[r²SCAN] Ge1 Si10 Sn1 in No. 8: formation energy = 0.07 eV per atom
[r2SCAN+D3(BJ)-ATM] O4 Si1 Sn1, slab cut parallel to the (010) plane, about 10 Å thick ({110} on the underlying tetragonal axes), with S for the outermost O: electronic DOS in a window of about ±0.2 eV centered on the Fermi energy = 0.079 states/eV per atom
[GGA-PBE] Ba1 O4 Ru1 Sr1 in No. 107: average volume per atom = 14.6 Å³/atom
[LDA] CsCl-type RuSi in Pm-3m (remark: doubtful): electronic DOS in a window of about ±0.2 eV centered on the Fermi energy = 0.125 states/eV per atom
[LDA] As4 Ga7 P1 Sb2 in No. 8, As_Ga (q = 0) defect (site 5 of 7), 42-atom cell (remark: doubtful): net spin magnetisation per cell = 0.291 Bohr magnetons, maximum local spin moment = 0.059 Bohr magnetons
[r2SCAN+D3(BJ)] cadmium chloride in No. 115, Cu_Cd defect, 1 in 8: calculated largest spacing between adjacent energy levels near the Fermi level = 2.311 eV, calculated energy gap between occupied and unoccupied states = 0.800 eV [experiment: undoped CdCl2 (phase not stated): band gap = 6.7 eV (35 K, approximate, onset of interband transition above exciton peak, reflectance)]
[GGA-PBEsol] Co2Ag in I4/mmm, (110) surface, 9.4 Å film: average nearest-neighbor distance ⟨dNN⟩ = 2.401 Å, z_max − z_min of the slab's atomic positions = 7.879 Å, min. internuclear distance = 2.247 Å
[GGA-PBE] (010) Al5 In1 surface in No. 12, 13.6 Å film: γ_surf = 0.88 J/m2
[HSE06+D3(BJ)-ATM] Al1 Ga4 N6 Sc1 in No. 8, C_N defect (site 2 of 6), 1 in 18: calculated energy gap between occupied and unoccupied states = 2.083 eV, net spin magnetisation per cell = 1 Bohr magnetons, maximum local spin moment = 0.453 Bohr magnetons
[PW91] B1 In1 P2 in No. 160, Hg_In defect, 1 in 7: electronic DOS in a window of about ±0.4 eV centered on the Fermi energy = 0.156 states/eV per atom
[r²SCAN] Cd1 Cl6 Ti1, 2D sheet: ionisation energy = 8.17 eV
[r²SCAN] Ba2 Cu3 Lu1 O6 in No. 123, V_Cu (q = 0) defect (4-fold site), 48-atom cell: electronic DOS in a window of about ±0.4 eV centered on the Fermi energy = 0.417 states/eV per atom
[rev-vdW-DF2] ZrMoSe2Te2 in Pm, neutral Se-on-Te antisite (3-fold site), 24-atom cell: electronic DOS in a window of about ±0.4 eV centered on the Fermi energy = 0.504 states/eV per atom
[SCAN] Bi1 I2 Mn2 Sb1 Se4 in No. 8: electron band mass = 0.38 m₀
[HSEsol] Hf1 S1 Te1, Hf-site vanadium in a sheet, under +2% of biaxial strain in its plane, 25% V (remark: doubtful: the moment doesn't fit the electron count, so bands are partly filled on this k-mesh): calculated largest spacing between adjacent energy levels near the Fermi level = 0.738 eV, calculated energy gap between occupied and unoccupied states = 0.000 eV, net spin magnetisation per cell = 2 Bohr magnetons, maximum local spin moment = 2.216 Bohr magnetons
[GGA-PBEsol] W in Im-3m, (111) surface, 16.4 Å film: calculated band-gap energy = 0.00 eV [experiment: bulk W (Im-3m): band gap = 0 eV (a metal, no gap)]
[GGA-PBE] (110) Hg1 Ni2 Si1 surface in No. 123, 16.1 Å film: electronic DOS in a window of about ±0.2 eV centered on the Fermi energy = 0.468 states/eV per atom
[PET-OMat-S (machine-learned potential)] tetragonal WSi2 in I4/mmm, (110) surface, 13.6 Å film: γ_surf = 2.02 J/m2
[GGA-PBEsol] (001) pseudobrookite-type magnesium dititanate surface, 15.2 Å film (remark: doubtful: it includes the strain energy of another functional's geometry): γ_surf = 1.29 J/m2
[MEAM (force field)] Co1 Fe3 Ni2 in No. 47 (remark: doubtful: it relaxed to a cell whose proportions differ from the given one's by over 8%): bulk modulus B0 = 193 GPa
[GGA-PBE] Mg4ZnO5 in Immm: average volume per atom = 9.7 Å³/atom
[GGA-PBEsol] Si2 Ti1 Zr1 in No. 31: formation energy = -0.92 eV per atom
[LDA] Ge1 Se2 Sn1 in No. 26, 2D sheet, 1 layer: direction-averaged hole mass mh (harmonic mean) = 0.205 m₀
[revPBE] Cu1 Hf2 Li1 Se5 in No. 63 (remark: doubtful): direction-averaged hole mass mh (harmonic mean) = 0.417 m₀